Task: estimate the r²SCAN result for Ba2MgAgAl4 (C2/m, monoclinic) (+1.6% [010] uniaxial strain, lateral dimensions fixed).
Answer: electronic DOS in a window of about ±0.2 eV centered on the Fermi energy 0.600 states/eV per atom, elastic strain energy 2.063 meV per atom and tension-positive uniaxial stress 1.337 GPa

Task: estimate the r²SCAN result for fergusonite yttrium niobate.
Answer: mean atomic volume 12.3 Å3/atom
As measured, it has a volume of 12.22 Å³/atom (diffraction).

Q: What does r²SCAN give for UPd2Al3 (P6/mmm, hexagonal) (remark: not the ground state)?
A: The ΔE_f is -0.73 eV/atom.

Task: estimate the HSE result for lead(II) sulfide (PbS) (Cmcm, orthorhombic) (pressure: 2 GPa).
Answer: median optical transition energy E_med 3.810 eV

Q: What does SCAN+rVV10 give for Ti2Fe (I4/mmm, tetragonal)?
A: The electronic DOS in a window of about ±0.2 eV centered on the Fermi energy is 1.085 states/eV per atom and the mean Fermi velocity ⟨v_F⟩ is 2.619 10⁵ m/s.

Q: What does HSE give for RbKZnTe (F-43m, cubic)?
A: The B_0 is 14 GPa.

Q: What does HSE give for PbNb2O2F8 (P-1)?
A: The calculated E_g^dir is 5.569 eV.

Q: What does rMS-RPBEl give for HfVPt2S8 (P2/m, monoclinic)?
A: The electronic DOS in a window of about ±0.4 eV centered on the Fermi energy is 0.340 states/eV per atom, the degree of spin polarisation around E_F is 39.47 % and the largest on-site spin moment is 1.230 μ_B.

Q: What does LDA give for C5H5NTe3 (P-1, triclinic) (remark: doubtful: the gap is so narrow that the bands may be inverted)?
A: The harmonic mean of the directional hole effective masses is 0.981 m_0.

Q: What does r²SCAN give for AlAuB4 (P6/mmm, hexagonal)?
A: The mean atomic volume is 9.5 Å3/atom.

Q: What does vdW-DF-C09 give for Ba4YSbO8 (Cmmm, orthorhombic)?
A: The harmonic mean of the directional hole effective masses is 2.886 m_0.

Q: What does r²SCAN give for scandium(III) telluride (Sc2Te3) (Fddd, orthorhombic) (under biaxial strain of +1.5% in the (100) plane)?
A: The mean atomic volume is 31.1 Å3/atom.
Experimentally, unstrained Sc2Te3 (Fddd) has a volume of 29.41 Å³/atom (298 K, diffraction).

Q: What does GGA-PBEsol give for Sc6YGaN8 (C2, monoclinic)?
A: The mean atomic volume is 11.4 Å3/atom.

Q: What does CAM-B3LYP give for HgZn4SeTe4 (Cm, monoclinic)?
A: The calculated energy band gap is 4.07 eV.

Task: estimate the GGA-PBEsol result for chromium mononitride (CrN) (P63/mmc, hexagonal) (-1% [1-100] uniaxial strain).
Answer: mean atomic volume 7.8 Å3/atom
Experiment gives unstrained CrN (Fm-3m) a volume of 8.92 Å³/atom (diffraction).

Task: estimate the r2SCAN+rVV10 result for La2Fe2SiGe3 (P-1, triclinic) (remark: doubtful: it includes the strain energy of another functional's geometry).
Answer: ΔE vs. Pm order 67.66 meV per atom